DFT results

[r2SCAN] L10 NiFe [P4/mmm]: volume = 11 Å³/atom [measured: volume = 11.49 Å³/atom (diffraction)]